| Compound | Space group | lab value | Theory | Atomic volume [Å³/atom] |
|---|---|---|---|---|
| LuYPd2Bi2 | P-4m2 | - | r2SCAN+rVV10 | 24.1 |
| tetragonal O6 Os2 Sc1 | P4_2/mnm | - | r²SCAN | 11.2 |
| hexagonal C1 N2 Na1 W2 | P6_3/mmc | - | GGA-PBE | 10.9 |
| tetragonal Ir2 Si2 Th1 | I4/mmm | - | r²SCAN | 17.8 |
| monoclinic F5 Li2 Mn1 | C2/c | volume 10.62 Å³/atom (diffraction) | r²SCAN | 10.5 |
| BeZr6Br12 | R-3 | - | r2SCAN+rVV10 | 26.7 |
| orthorhombic Be1 La2 Mg1 O5 | Imma | - | r²SCAN | 12.0 |
| monoclinic Al2 Br5 Te1 Tl1 | Pm | - | HSEsol | 34.8 |
| rhombohedral Al3 As1 O6 | R3 | - | r2SCAN+rVV10 | 10.4 |
| orthorhombic Cd1 Cl3 K1 | Pnma | - | r2SCAN+rVV10 | 25.1 |
| hexagonal Li1 Sn1 Y1 | P6_3mc | - | GGA-PBE | 23.3 |
| orthorhombic Fe4 Ni1 P1 | Cmmm | - | r²SCAN | 11.3 |
| orthorhombic S1 Se2 Y2 | Pmmm | - | HSE | 28.5 |
| Na4CuMn5O10 | P-1 | - | r2SCAN+U | 10.7 |
| orthorhombic As1 Co1 Sc1 | Pnma | - | r²SCAN | 15.1 |
| monoclinic Hg1 Rb1 Sb1 Se3 | P2_1/c | volume 30.79 Å³/atom (diffraction) | r2SCAN+rVV10 | 30.8 |
| CoOF | Pnma | - | r2SCAN+U | 11.3 |
| Rb5NaSe3 | Amm2 | - | r2SCAN+rVV10 | 34.7 |
| orthorhombic K2 Mn3 Te4 | C222 | - | r²SCAN | 32.3 |
| tetragonal Be1 H4 Mg1 | I-4 | - | r²SCAN | 11.1 |
| tetragonal Mn1 Pb3 S4 | P4/nmm | - | r²SCAN | 26.7 |
| orthorhombic Hf2 S1 Se5 Sn2 | Pmn2_1 | - | HSE06+D3 | 24.9 |
| cubic Au4 Nd1 Sb12 | Im-3 | - | r²SCAN | 27.9 |
| monoclinic B1 Cs2 Cu1 Se3 | C2/c | - | GGA-PBE | 39.5 |